DFT results

[PET-OMAD-S (machine-learned potential)] ordered Nb0.5Ta0.5C (R3m): min. optical phonon freq. at Γ (imag. as negative) = 101.1 cm^-1
[MACE-MPA-0 (machine-learned potential)] BiSb7 (R3m): min. optical phonon freq. at Γ (imag. as negative) = 39.01 cm^-1
[PBEsol] LaScO3 (R-3c), on the lattice of LaAlO3: min. optical phonon freq. at Γ (imag. as negative) = -127.0 cm^-1, relative permittivity εr (electronic contribution, averaged over directions) = 5.327, mean long-wavelength refractive index = 2.308, optical anisotropy Δn (ne − no) = -0.100; vs lab value: LaScO3 (Pnma): refractive index 2.11 (film, ellipsometry at 400 nm)
[GFN1-xTB (tight binding)] ordered InP0.5As0.5 (Pm): min. optical phonon freq. at Γ (imag. as negative) = 11.00 cm^-1
[PBEsol] Mg3ZrHf2O9 (P4/mmm): min. optical phonon freq. at Γ (imag. as negative) = -254.9 cm^-1
[PET-OMat-S (machine-learned potential)] Na2Al2SiPb (P4mm): min. optical phonon freq. at Γ (imag. as negative) = 64.37 cm^-1
[r2SCAN] LaHg3 (Pm-3m): min. optical phonon freq. at Γ (imag. as negative) = 41.31 cm^-1
[PET-OMat-S (machine-learned potential)] CrMo7N8 (P3m1): min. optical phonon freq. at Γ (imag. as negative) = -89.39 cm^-1
[PBE+D3(BJ)] ordered Mg0.5Hg0.5I2 (P-4m2), -0.75% biaxial strain in the (001) plane: min. optical phonon freq. at Γ (imag. as negative) = 14.94 cm^-1
[PBE] GaAlO3 (R3c), -1% uniaxial strain along [0001]: min. optical phonon freq. at Γ (imag. as negative) = 181.7 cm^-1
[PBE] hcp Cd (P6_3/mmc), +2% biaxial strain in the (0001) plane, other dimensions held: min. optical phonon freq. at Γ (imag. as negative) = 30.91 cm^-1
[PBEsol] IrSb3 (Im-3), -2.4% uniaxial strain along [111], other dimensions held: min. optical phonon freq. at Γ (imag. as negative) = 79.69 cm^-1
[PBE] CdZnTe2 (P3m1), +1% biaxial strain in the (0001) plane, other dimensions held: min. optical phonon freq. at Γ (imag. as negative) = 34.79 cm^-1
[LDA] matlockite (PbFCl), -0.75% biaxial strain in the (001) plane: min. optical phonon freq. at Γ (imag. as negative) = 57.39 cm^-1
[PBE] ordered Sn1.5Ge1.5N4 (R3): min. optical phonon freq. at Γ (imag. as negative) = 92.24 cm^-1
[r2SCAN] MgZnHf2O6 (R3): min. optical phonon freq. at Γ (imag. as negative) = 116.2 cm^-1